Computed values

Crystal & Space group & Case & Method & Result & experimental value \\
\hline
wurtzite CdS & P63mc & (10-10) surface, 14.3 Å film & HSE06 & computed lowest direct bandgap 2.414 eV & bulk CdS (P63mc): band gap = 2.42 eV \\
TaAgK$_{2}$S$_{4}$ & Fddd & (010) surface, 10.1 Å thick film & PBE & surface energy 0.20 J/m2 & - \\